Calculated properties

compound	space group	system	functional	remark	result	lab value
V6W5Mo	Immm	-	DFT-PBEsol	-	bulk modulus B 260 GPa	-
W5Ir4Ni	P4/mmm	(110) surface, 7.7 Å film	DFT-r2SCAN	-	average nearest-neighbour interatomic distance 2.618 Å; z_max − z_min of the slab's atomic positions 5.704 Å; separation of the closest pair of atoms 2.461 Å	-
VW5Mo6	Immm	-	r2SCAN+SOC	-	density of electronic states g(E) within roughly 0.4 eV on either side of the Fermi level 0.450 states/eV per atom	-
lead oxide PbO	No. 62	two-dimensional structure, thickness of 4 layers	DFT-HSE06	-	EA 2.4 eV	-
Pb1 S1 Sn1 Te1	No. 1	iodine substitutional on tellurium (I_Te) (next to 2 Pb and 4 Sn), 1-in-8 replacement	DFT-HSE06	doubtful: the cells may differ in a second way, such as a distortion that only some of them made, so their differences needn't come from the stated change	calculated largest energy gap near the Fermi level 0.612 eV; calculated energy separation between the highest filled and lowest empty states 0.000 eV	-
iron silicide Fe5Si	No. 65	-	DFT-PBEsol	without LO-TO splitting	ω_max(Γ) 363 cm-1	-
F4 La2 S2 Sr1	No. 139	-	DFT-HSE06	-	calculated largest energy gap near the Fermi level 2.716 eV; calculated energy separation between the highest filled and lowest empty states 2.716 eV	-
TaNb2Co9 intermetallic	No. 166	(0001) surface, film 18.5 angstroms in thickness	DFT-PBEsol	-	E_surf 2.9 J/m²	-
ordered PdSe0.5S1.5	No. 7	two-dimensional structure, thickness of 3 layers	HISS	-	VBM depth below vacuum 6.0 eV	-
Sb2Se2Te	R3m	Cl substituting for Se (6-fold site), 1 in 14	r2SCAN+D3(BJ)-ATM	-	substitution energy E_sub -0.2 eV	-
Sc4ZrNi5	P4/mmm	(101) surface, 9.2 Å film	DFT-HSE06	doubtful: it includes the strain energy of another functional's geometry	E_surf 1.8 J/m²	-
CdZn2STe2	P3m1	neutral Te-on-S antisite, 24-atom cell, from the pure elements	r2SCAN+D3(BJ)-ATM	-	formation energy 0.9 eV	-
calcium iridium oxide CaIrO3	No. 182	antimony substitutional on iridium (Sb_Ir), 1-in-6 replacement	DFT-r2SCAN	-	density of electronic states g(E) within roughly 0.4 eV on either side of the Fermi level 0.385 states/eV per atom	-
chromium gallium carbide Cr2GaC	No. 166	(11-20) surface, film 7.1 angstroms in thickness	SevenNet-0 (machine-learned potential)	-	E_surf 2.5 J/m²	-
MoRu6 intermetallic	-	(001)-oriented slab, thickness ≈ 12 Å, indexed as {210} in the underlying cubic cell, Fe substituted for the outermost Ru	DFT-r2SCAN	-	work function 4.1 eV	-
Sc5ZrAu4 intermetallic	No. 123	zinc substitutional on gold (Zn_Au) (site 2 of 2), 1-in-16 replacement	DFT-r2SCAN	-	cell parameter a 3.334 Å; cell parameter along the c axis 18.20 Å; average nearest-neighbor distance at the 8-coordinate dopant site 2.924 Å; relative variation of the volume per atom -0.182 %	-
potassium silver cobalt hydride K2AgCoH6	No. 164	-	DD-RSH-CAM	-	calculated largest energy gap near the Fermi level 5.128 eV; calculated energy separation between the highest filled and lowest empty states 5.128 eV	-
ordered AlP0.125As0.75Sb0.125	No. 25	tin substitutional on antimony (Sn_Sb), 1-in-4 replacement	DFT-HSE06	-	calculated largest energy gap near the Fermi level 1.049 eV; calculated energy separation between the highest filled and lowest empty states 0.000 eV	-
PdNi4	-	(110) film, about 8 Å thick ({210} on the underlying cubic axes), with Fe for the outermost Ni	HSEsol	-	calculated bandgap 0.0 eV	-
Hf2MoPd intermetallic	No. 123	(110) surface, film 9.3 angstroms in thickness	PET-OMat-S (machine-learned potential)	-	E_surf 1.9 J/m²	-
ZrFeCo2 intermetallic	No. 12	neutral antisite cobalt on the iron sublattice (Co_Fe) (site 1 of 2), 36-atom supercell	r2SCAN+rVV10	-	density of electronic states g(E) within roughly 0.4 eV on either side of the Fermi level 0.894 states/eV per atom; spin polarization P close to the Fermi level -39.87 %; total magnetic moment per cell 40.17 μB; largest on-site spin moment 2.799 μB	-
Zr2Ta3Ir intermetallic	No. 194	(10-10) surface, film 4.8 angstroms in thickness	r2SCAN+SOC	-	E_surf 2.5 J/m²	-
Cu3Au-type PuPd3	-	-	DFT-r2SCAN	-	average volume per atom 17 Å³/atom	volume = 17.29 Å³/atom (diffraction)
FeCo5Ga4 intermetallic	No. 123	-	DFT-PBEsol	-	average volume per atom 11 Å³/atom	-